Au4Al in R-3m, In substituting for Al, 1 in 7
functional: r2SCAN meta-GGA
density of states within about 0.4 eV of the Fermi level: 0.285 states/eV per atom

Li3Mg3Hg2 in P-6m2, Cu substituting for Hg (site 2 of 2), 1 in 6
functional: RPBE+D3
remark: doubtful
density of states within about 0.4 eV of the Fermi level: 0.341 states/eV per atom

AgAlTe2 in R-3m, point defect Te_{Ag}^×, 28-atom cell
functional: DFT (PBEsol)
density of states within about 0.4 eV of the Fermi level: 0.322 states/eV per atom

AgSe in F-43m, Li substituting for Ag, 1 in 16
functional: RPBE
density of states within about 0.4 eV of the Fermi level: 0.859 states/eV per atom

Br8Ta3, isolated sheet
functional: DFT (PBEsol)
remark: doubtful: the average over energy may be far from the value at the Fermi level itself, and can even change the other way
density of states within about 0.4 eV of the Fermi level: 0.255 states/eV per atom

AgIn2Na3 in Fd-3m, point defect In_{Na}^×, 24-atom cell
functional: DFT (PBEsol)
remark: doubtful: the average over energy may be far from the value at the Fermi level itself, and can even change the other way
density of states within about 0.4 eV of the Fermi level: 0.356 states/eV per atom

TiTa2NbC4 in Cmmm
functional: r2SCAN meta-GGA
density of states within about 0.4 eV of the Fermi level: 0.309 states/eV per atom

C4Si2TaTi5 in P3m1, point defect Ga_{Si} (12-fold site), 16.7% Ga
functional: r2SCAN meta-GGA
density of states within about 0.4 eV of the Fermi level: 0.297 states/eV per atom

YNbSe4 in P2/m, Ti substituting for Nb, 1 in 4
functional: rev-vdW-DF2
density of states within about 0.4 eV of the Fermi level: 0.270 states/eV per atom

GeMn3 in Pm-3m
functional: DFT (PBE)
density of states within about 0.4 eV of the Fermi level: 1.053 states/eV per atom
spin polarisation near the Fermi level: 49.94 %
largest spin moment on one atom: 1.655 μB
experimental value: GeMn3 (hexagonal, breathing kagome, P63/mmc): ordered moment = 2.2 μB (for Mn, 10 K, polarized neutron diffraction)

PtS4Te4Zr3 in Pm, point defect Br_{S} (site 1 of 4), 1 in 8
functional: rVV10
density of states within about 0.4 eV of the Fermi level: 0.273 states/eV per atom

LaSn4 in Cmcm
functional: DFT-LDA
density of states within about 0.4 eV of the Fermi level: 0.539 states/eV per atom

TaNbAsP in Imm2
functional: LAK
density of states within about 0.4 eV of the Fermi level: 0.175 states/eV per atom

MnP-type PdSi in Pnma
functional: r2SCAN meta-GGA
density of states within about 0.4 eV of the Fermi level: 0.241 states/eV per atom

B2 RuAl in Pm-3m
functional: DFT (PBEsol)
density of states within about 0.4 eV of the Fermi level: 0.760 states/eV per atom

orthorhombic PdS2 in Pbca
functional: rev-vdW-DF2
density of states within about 0.4 eV of the Fermi level: 0.158 states/eV per atom

Ge3Si2Sn in P3m1
functional: DFT (PBEsol)
density of states within about 0.4 eV of the Fermi level: 0.089 states/eV per atom

C2HfTi in P3m1
functional: DFT-LDA
density of states within about 0.4 eV of the Fermi level: 0.118 states/eV per atom

Si7C in P-4m2
functional: DFT (PBEsol)
density of states within about 0.4 eV of the Fermi level: 0.091 states/eV per atom

CuPt-ordered Ga2AsSb in R3m, neutral As vacancy, 28-atom cell
functional: DFT (PBE)
density of states within about 0.4 eV of the Fermi level: 0.254 states/eV per atom

Au3CuPb2Zr3 in P-62m
functional: optB88-vdW
density of states within about 0.4 eV of the Fermi level: 0.588 states/eV per atom

Co3NiSi8 in Cmmm, neutral Si-on-Co antisite (site 2 of 2), 24-atom cell
functional: DFT-LDA
density of states within about 0.4 eV of the Fermi level: 0.249 states/eV per atom

Mg2Sc in P63/mmc, point defect Li_{Mg}, 1 in 16
functional: r2SCAN meta-GGA
density of states within about 0.4 eV of the Fermi level: 0.980 states/eV per atom

MoSi4W in Fddd, point defect Cr_{Mo}, 1 in 4
functional: vdW-DF-cx
density of states within about 0.4 eV of the Fermi level: 0.132 states/eV per atom

orthorhombic NiGe in Pnma, (010) surface, 3.4 Å film
functional: DFT (PBEsol)
density of states within about 0.4 eV of the Fermi level: 0.668 states/eV per atom

Ga3Pt2 in P-3m1
functional: DFT (PBE)
density of states within about 0.4 eV of the Fermi level: 0.220 states/eV per atom

AsCNb2 MAX phase
functional: DFT (PBEsol)
density of states within about 0.4 eV of the Fermi level: 0.357 states/eV per atom

CoFePt2 in P4/mmm, point defect Ga_{Fe}, 1 in 8
functional: DFT (PBEsol)
density of states within about 0.4 eV of the Fermi level: 0.879 states/eV per atom
spin polarisation near the Fermi level: -39.44 %
net spin moment of the cell: 40.19 μB
largest spin moment on one atom: 2.998 μB

ZrMoS4 in P-6m2, W substituting for Mo, 1 in 4
functional: rev-vdW-DF2
density of states within about 0.4 eV of the Fermi level: 0.186 states/eV per atom

IrO8Ru3 in P2/m
functional: r2SCAN meta-GGA
density of states within about 0.4 eV of the Fermi level: 0.487 states/eV per atom

O8Ti3V in Cmmm, point defect H_{i}^×, 24-atom cell
functional: DFT (PBEsol)
density of states within about 0.4 eV of the Fermi level: 0.311 states/eV per atom
net spin moment of the cell: 3 μB
largest spin moment on one atom: 0.910 μB

C2GeZnZr4 in P-6m2, point defect Va_{C}^×, 32-atom cell
functional: DFT (PBE)
density of states within about 0.4 eV of the Fermi level: 0.556 states/eV per atom